Simulation summary

AlGa3P4 (P-43m) | DFT-PBEsol | volume 20 Å3/atom
scheelite-type WSrO4 | DFT-PBEsol | volume 14 Å3/atom
cubic AlAs, -3% uniaxial strain along [110] | DFT-PBEsol | volume 23 Å3/atom [experiment: unstrained AlAs (F-43m): volume 22.67 Å³/atom (diffraction)]
LaScO3 (lanthanum scandium oxide) (P-6m2), at 6 GPa | PET-OMAD-S (machine-learned potential) | volume 18 Å3/atom [experiment: LaScO3 (Pnma) at ambient pressure: volume 13.31 Å³/atom (diffraction)]